Calculated properties

ordered Si0.5Ge0.5 (space group R3m, No. 160); DFT-PBE; volume per atom 22.5 Å3/atom
AgTaO3 (space group Pm-3m), +3% biaxial strain in the (001) plane; PET-OMat-S (machine-learned potential); volume per atom 13.4 Å3/atom [experiment: unstrained AgTaO3 (R3c): volume = 12.10 Å³/atom (diffraction)]
Ta2NbWO8 (space group C2/m, No. 12), +2.4% equibiaxial strain in (001); PET-OMat-S (machine-learned potential) (remark: doubtful: it relaxed to a cell whose proportions differ from the given one's by over 8%); volume per atom 12.5 Å3/atom
TaIrCo2 (space group P4/mmm, No. 123), under 5 GPa; DFT-PBEsol; volume per atom 12.5 Å3/atom
ordered Rb0.5Li0.5CuBr3 (space group I-4m2, No. 119), under 1.5 GPa; PET-OMat-S (machine-learned potential); volume per atom 26.8 Å3/atom
V2SSe2 (space group P-3m1, No. 164), under 0.5 GPa; PBE+D3(BJ); volume per atom 22.0 Å3/atom
Ti3Co2NiSi3 (space group Amm2, No. 38), +0.75% equibiaxial strain in (001); SevenNet-l3i5 (machine-learned potential); volume per atom 13.1 Å3/atom
Ta2S5 (space group Pbam, No. 55); SevenNet-l3i5+D3(BJ) (machine-learned potential); volume per atom 23.0 Å3/atom
BaTiGe (space group P4/nmm), +0.8% biaxial strain in the (001) plane; DFT-r2SCAN; volume per atom 33.0 Å3/atom
Hf3Nb3CrN7 (space group Cm, No. 8), +1.5% equibiaxial strain in (010); SevenNet-0 (machine-learned potential); volume per atom 11.3 Å3/atom
Sn3PtSe8 (space group P-3m1, No. 164), +0.8% equibiaxial strain in (0001); rev-vdW-DF2; volume per atom 24.8 Å3/atom
elemental antimony (space group P6_3/mmc, No. 194); rSCAN; volume per atom 27.2 Å3/atom [experiment: volume = 25.11 Å³/atom (diffraction)]